crystal & space group & case & theory & volume per atom [Å³ per atom] & experiment \\
\hline
cubic InAu$_3$ & #221 & - & r2SCAN meta-GGA & 18 & InAu3 (Pmmn): volume = 17.98 Å³/atom (diffraction) \\
rhombohedral La$_2$ZnSiO$_6$ & #148 & - & MACE-MPA-0 (machine-learned potential) & 12 & - \\
BaZrAu2Ga2 & Amm2 & - & BEEF-vdW & 24 & - \\
K5H4Cl & Immm & - & PET-MAD-S 1.6+D3(BJ) (machine-learned potential) & 24 & - \\
La2TiNbGe2 & P-4m2 & - & HSE06 hybrid DFT & 24 & - \\
hexagonal AgPt & #187 & - & DFT-LDA & 15 & - \\
orthorhombic PtGeSi & #44 & - & PET-OMat-S (machine-learned potential) & 17 & - \\
tetragonal Ni$_2$PtIrSi$_2$ & #99 & - & DFT-LDA & 12 & - \\
L21 SnRu$_2$Hf & - & - & SOGGA11 & 17 & - \\
tetragonal AlCuBe$_2$Te$_4$ & #121 & at 1.5 GPa & r2SCAN meta-GGA & 24 & - \\
hexagonal Ir$_6$Ge$_2$Si & #174 & - & HSE06 hybrid DFT & 14 & - \\
LiNbO3-type MgSiO$_3$ & - & - & revTPSS & 8 & MgSiO3 (Pbca): volume = 10.39 Å³/atom (diffraction) \\
orthorhombic NbTi$_2$ & #63 & - & HSE06 hybrid DFT & 17 & - \\
tetragonal MgSrSb & #139 & - & GGA-PBEsol & 29 & - \\
trigonal HfWNbC$_3$ & #156 & - & HISS+SOC & 14 & - \\
trigonal AlSCl & #156 & - & PET-OMAD-S+D3(BJ) (machine-learned potential) & 22 & - \\